Computed values

When ordered Ga₀.₄Al₀.₆P₀.₂As₀.₈ (R3m) is calculated with PBEsol, the calculated widest gap in the density of states around E_F is 1.101 eV and the calculated energy gap between occupied and unoccupied states is 1.101 eV.
We ran revM11 on AuAgC₄N₄ (P2/c) and found that its calculated widest gap in the density of states around E_F is 9.481 eV and its calculated energy gap between occupied and unoccupied states is 9.481 eV.
We ran HSE06 on CuBSSe (I2₁2₁2₁) and found that its calculated widest gap in the density of states around E_F is 2.585 eV and its calculated energy gap between occupied and unoccupied states is 2.585 eV.
We ran MS2 on Si incorporated on the P sublattice in ordered In₀.₅Al₀.₅P₀.₂₅As₀.₇₅ (Pmm2) (1-in-4 replacement) and found that its calculated widest gap in the density of states around E_F is 1.275 eV and its calculated energy gap between occupied and unoccupied states is 0.000 eV.
When Te incorporated on the Se sublattice in SbSeCl (P6₃mc) (1-in-18 replacement) is calculated with r2SCAN+D3(BJ), the calculated widest gap in the density of states around E_F is 1.136 eV and the calculated energy gap between occupied and unoccupied states is 1.136 eV.
We ran BEEF-vdW on CaSc2SiN4 (Cmcm) and found that its calculated widest gap in the density of states around E_F is 1.192 eV and its calculated energy gap between occupied and unoccupied states is 1.192 eV.
When Ge incorporated on the Si sublattice in Cu₂HgSiS₃Te (Cm) (1-in-4 replacement) is calculated with r2SCAN+D3(BJ), the calculated widest gap in the density of states around E_F is 0.466 eV and the calculated energy gap between occupied and unoccupied states is 0.466 eV.
We ran HSE06 on a neutral O vacancy (site 3 of 5) in Ba2VPO7 (Cm) (33-atom cell) and found that its calculated widest gap in the density of states around E_F is 3.241 eV and its calculated energy gap between occupied and unoccupied states is 3.241 eV.
We ran v2-sregTM on Zn incorporated on the Cd sublattice in cadmium silicon phosphide chalcopyrite (Zn doping level: 10%) and found that its calculated widest gap in the density of states around E_F is 1.440 eV and its calculated energy gap between occupied and unoccupied states is 1.440 eV. When undoped CdSiP2 (chalcopyrite, I-42d) is measured, the band gap is 2.2 eV (0 K).
When Pb substituting for Sn in SnS2 (I41/amd) (1 in 8) is calculated with DD-r2SCANH, the calculated widest gap in the density of states around E_F is 1.470 eV and the calculated energy gap between occupied and unoccupied states is 1.470 eV. Measurements on undoped SnS2 (P-3m1) find an optical gap of 2.29 eV (300 K, piezoreflectance).
We ran PBEsol on a neutral interstitial O atom in Ba₂ZnN₂ (I4/mmm) (calculated in a cell of 25 atoms) and found that its calculated widest gap in the density of states around E_F is 0.432 eV and its calculated energy gap between occupied and unoccupied states is 0.000 eV.
We ran mTASK on silver tetracyanoborate (P4̄3m) and found that its calculated widest gap in the density of states around E_F is 5.063 eV and its calculated energy gap between occupied and unoccupied states is 5.063 eV.
When W incorporated on the Cr sublattice in KLiCrO₄ (I4̄) (1-in-4 replacement) is calculated with HISS, the calculated widest gap in the density of states around E_F is 5.499 eV and the calculated energy gap between occupied and unoccupied states is 5.499 eV.
When rhombohedral aluminum carbide is calculated with HSE06, the calculated widest gap in the density of states around E_F is 2.155 eV and the calculated energy gap between occupied and unoccupied states is 2.155 eV. Experiment gives it a band gap of 2.3 eV (single crystal, optical absorption).
When Ba2SrTeO6 (R-3) is calculated with HSE06, the calculated widest gap in the density of states around E_F is 5.298 eV and the calculated energy gap between occupied and unoccupied states is 5.298 eV.
We ran HSE06 on Ga substituting for Si (site 1 of 4) in TiSi2C3 (Cm) (1 in 16) and found that its calculated widest gap in the density of states around E_F is 1.324 eV, its calculated energy gap between occupied and unoccupied states is 0.755 eV, its M_tot per cell is 1 Bohr magnetons and its largest local spin magnetic moment μ_spin is 0.282 Bohr magnetons.